First-principles data

formula  space group  system  method  remark  result  experiment
InAu$_{2}$Sb  P4/mmm, no. 123  (110) surface, 5.6-Å-thick slab  PBEsol  doubtful  average DOS within approximately ±0.2 eV of the Fermi level 0.425 states/eV per atom  -
Fe2MnSnN  P4/mmm  Ga substituting for Sn, 12.5% Ga  PBEsol  doubtful: the cells may be in different spin or electronic states, so their differences needn't come from the stated change  lattice parameter along the a axis 3.831 Å; unit-cell parameter c 3.762 Å; relative change in volume per atom -2.076 %  -
Fe5Ir  Cmmm  -  SevenNet-0 (machine-learned potential)  -  E$_{f}$ -0.16 eV per atom  -
BaPbCl$_{4}$  P4/mmm, no. 123  -  PBEsol  -  E$_{f}$ -1.91 eV per atom  -
ZrTiTe$_{6}$  P$\bar{1}$, no. 2  -  HSEsol  -  calculated E$_{g}$ 0.00 eV  -
SrRhZn  P4/nmm  (100) surface, 4.5 Å film  HSE06  doubtful  average DOS within approximately ±0.2 eV of the Fermi level 0.417 states/eV per atom  -
Ca2Pd6Si  R-3m  Sn substituting for Si, 1 in 4  HSE12  -  average DOS within approximately ±0.4 eV of the Fermi level 0.180 states/eV per atom  -
Sr3Al2SnGe  Imm2  -  HSE06  -  average DOS within approximately ±0.2 eV of the Fermi level 0.234 states/eV per atom  -
RuOsTe$_{4}$  P2/m, no. 10  (110) surface, 6.4-Å-thick slab  r2SCAN  -  work function 4.58 eV  -
potassium dichloroiodate(I) (KICl$_{2}$)  P6$_{3}$/mmc, no. 194  (11$\bar{2}$0) surface, 5.0-Å-thick slab  r2SCAN  -  electron affinity χ 3.65 eV  -
Ba2CoZnN  P4/mmm  Mg substituting for Co, 1 in 6  PBEsol  -  average DOS within approximately ±0.4 eV of the Fermi level 0.649 states/eV per atom  -
VPt$_{3}$S$_{4}$Se$_{4}$  -  Fe dopant on a Pt site (Fe$_\text{Pt}$) (next to 3 S and 3 Se) in a sheet, site fraction 1/9  HSE06  doubtful: it includes the strain energy of another functional's geometry  substitution energy 1.26 eV  -
InSn$_{3}$  -  (0001) slab, thickness ~11 Å, Ga replacing the outermost In atoms  r2SCAN  -  work function 4.21 eV  -
WCoGe  P-62m  (10-10) surface, 15.6 Å film  MACE-MPA-0 (machine-learned potential)  -  γ$_{surf}$ 2.31 J/m2  -
Fe$_{2}$Ge$_{8}$As$_{3}$P$_{5}$  P1, no. 1  -  HSE06  -  threshold energy for strong absorption (10 per micrometer) 2.708 eV; reflectance at 589 nm 37.99 %; n at 589 nm 4.214; n at 193 nm 2.328; 193 nm extinction coefficient 3.421  -
BaSe3  Cmcm  -  LDA  doubtful: the gap is so narrow that the bands may be crossed or inverted  calculated minimum direct energy gap 0.128 eV  BaSe3 (P-421m): smallest direct gap 1.7 eV (powder, optical absorption edge)
PtAu$_{3}$  P$\bar{6}$m2, no. 187  Pd dopant on a Pt site (Pd$_\text{Pt}$), site fraction 1/9  PBEsol  -  substitution energy -0.18 eV  -
Be2Ru  P63/mmc  -  r2SCAN  -  lattice parameter along the a axis 4.322 Å; unit-cell parameter c 7.018 Å  -
YNb2O6  C2/m  (010) surface, 7.6 Å film  r²SCAN+D3(BJ)  -  calculated E$_{g}$ 0.00 eV  -
Ba$_{2}$SeTe  Pmmn, no. 59  (001) surface, 9.6-Å-thick slab  HSEsol  doubtful: it includes the strain energy of another functional's geometry  γ$_{surf}$ 0.55 J/m2  -
CdTaNbO6  Cm  -  r2SCAN  -  crystal density 6.631 g/cm3; mean nearest-neighbor separation 1.910 Å; lattice parameter along the a axis 9.996 Å; b 3.795 Å; unit-cell parameter c 7.063 Å; angle β between the conventional lattice vectors a and c 115.6 °  -
YInAl4N6  Cm  Sc substituting for Al (site 1 of 2), 1 in 12  r2SCAN  doubtful  substitution energy 0.07 eV  -
HfZr$_{2}$TiMo$_{2}$O$_{12}$  P1, no. 1  -  PBEsol  -  mean atomic volume 10.7 A^3/atom  -
Sn4SeTe3  Cmmm  neutral Se vacancy, 32-atom cell, from the pure elements  PET-OMat-S (machine-learned potential)  -  defect formation energy 2.07 eV  -
YScRhNi  F$\bar{4}$3m, no. 216  Ti dopant on a Sc site (Ti$_\text{Sc}$), site fraction 1/8  PBEsol  -  average DOS within approximately ±0.4 eV of the Fermi level 0.661 states/eV per atom  -
SnH2F2  P21  In substituting for Sn, 1 in 6  rVV10  -  calculated width of the largest electronic gap close to E$_{F}$ 2.213 eV; calculated HOMO-LUMO gap 0.318 eV  -
BiInO3  R3c  (11-20) surface, 8.8 Å film  HSE06  -  calculated E$_{g}$ 3.69 eV  -
cobalt distannide (CoSn$_{2}$)  -  (100) slab, thickness ~13 Å, Sc replacing the outermost Sn atoms  HSE12s  -  work function 2.72 eV  -
ScZrZn$_{2}$  P4/mmm, no. 123  (110) surface, 9.2-Å-thick slab  PBEsol  -  γ$_{surf}$ 1.58 J/m2  -
VIr3In2  P4/mmm  (101) surface, 8.4 Å film  PBEsol  -  mean nearest-neighbor separation 2.611 Å; z$_{max}$ − z$_{min}$ of the slab's atomic positions 7.579 Å; shortest interatomic distance 2.469 Å  -
CaZnSi  P6$_{3}$/mmc, no. 194  Li dopant on a Zn site (Li$_\text{Zn}$), site fraction 1/8  HSE06  -  average DOS within approximately ±0.4 eV of the Fermi level 0.178 states/eV per atom  -
TiTa  Cmmm, no. 65  (100) surface, 6.9-Å-thick slab  SevenNet-0 (machine-learned potential)  -  γ$_{surf}$ 2.02 J/m2  -